beta-tin(II) sulfide, ε_[010] = -1.6%, uniaxial by rev-vdW-DF2 -> cell volume per atom 23.8 Å3/atom [experiment: unstrained SnS (Pnma): volume = 24.54 Å³/atom (diffraction)]
alpha-gallia, +4.5% shear deformation between [11-20] and [1-100] by PET-OMat-S (machine-learned potential) -> strain energy Es 6.109 meV/atom, shear stress 4.330 GPa
WMo4Ge3 (I4/mcm) by r2SCAN meta-GGA -> density of states within about 0.4 eV of the Fermi energy 0.645 states/eV per atom
Fe3Pd (Cmmm, orthorhombic) by DFT (PBEsol) -> calculated density 9.252 g/cc, ⟨dNN⟩ 2.445 Å, lattice parameter a 2.960 Å, lattice parameter b 4.135 Å, unit-cell edge length c 8.036 Å, ⟨d⟩ from the Pd site to its 8 NNs 2.561 Å
KLi4Rb3Te4 (I4mm, tetragonal), under biaxial strain of -0.5% in the (001) plane by WC (remark: doubtful) -> direction-averaged hole mass mh (harmonic mean) 0.759 m_e
AgNi2Sn (Ama2, orthorhombic) by DFT (PBEsol) -> E_f -0.02 eV/atom
CsGe2LaO6 (P4/mmm, tetragonal) by SevenNet-0 (machine-learned potential) (remark: without LO-TO splitting) -> highest Γ-point phonon frequency 537 cm-1
ordered Zn0.75Hg0.25Se (Cm, monoclinic) by PET-OMat-S (machine-learned potential) -> E_f -0.56 eV/atom